Simulation summary

| Compound | Space group | System | Theory | Remark | Result | lab value |
|---|---|---|---|---|---|---|
| chalcopyrite cadmium germanium diphosphide | - | Mg(Cd) center, on 1 of 8 sublattice sites | r2SCAN | - | substitution energy -0.97 eV | - |
| α-SnO | P4/nmm | sheet, 2 layers | PBEsol | - | EA 3.52 eV | SnO (P4/nmm): electron affinity = 3.8 eV (printed film about 4 nm thick, UPS) |
| V2TaMoC4 | C2/m | (010) surface, 6.0 Å film | vdW-DF-cx | - | DOS within ~0.2 eV of EF 0.677 states/eV per atom | - |
| V | Im-3m | (110) surface, 12.7 Å film | PBEsol | - | DOS within ~0.2 eV of EF 1.692 states/eV per atom | - |
| hcp indium metal(0001) surface | P63/mmc, no. 194 | film thickness 13.2 Å | PBEsol | - | surface formation energy 0.47 J m⁻² | In (I4/mmm): mean surface energy = 0.6 J/m² |
| In2Ga2AlAs5 | Imm2 | (100) surface, 4.1 Å film | PBEsol | - | theoretical minimum direct band gap 1.286 eV | - |
| manganese monophosphide(100) surface | Pnma, no. 62 | film thickness 10.3 Å | PBEsol | - | DOS within ~0.2 eV of EF 0.812 states/eV per atom; spin polarization near the Fermi level -14.74 %; max. atomic spin moment ms 1.861 μB | - |
| ordered Mg0.25Cd0.75O | Pm-3m, no. 221 | - | CHGNet 0.3.0 (machine-learned potential) | doubtful: the cell and its end members may not have kept one structure | mixing enthalpy with respect to Fm-3m CdO and Fm-3m MgO 93.46 meV atom⁻¹ | - |
| ordered Sn0.5Ge0.25Si0.25(11-20) surface | R3m, no. 160 | H-capped slab of thickness 4.2 Å | PBE+D3(BJ) | - | theoretical minimum direct band gap 1.939 eV | - |
| alpha-dilithium oxide | - | - | PET-MAD-S 1.6+D3(BJ) (machine-learned potential) | - | atomic volume 7.7 Å^3/atom | volume = 8.26 Å³/atom (diffraction) |
| Au3W | Fm-3m, no. 225 | - | PBEsol | - | mean NN distance 2.794 Å; unit-cell parameter a 6.451 Å; average distance d_avg from W to the 8 nearest atoms 2.794 Å; average distance d_avg from Au to the 8 nearest atoms 2.794 Å | - |
| ordered Sn0.5Ge0.5O2 | I41md, no. 109 | - | TPSS | - | formation energy from the elements -1.71 eV per atom | - |